compound & symmetry & system & theory & theoretical band gap [eV] & experiment \\
\hline
ordered In0.5Ga0.5N & Pmc21, No. 26 & (010) slab, 11.7 Å film & PBEsol & 0.52 & In0.5Ga0.5N (alloy, wurtzite, P63mc): band gap = 1.75 eV (film, 295 K, optical absorption) \\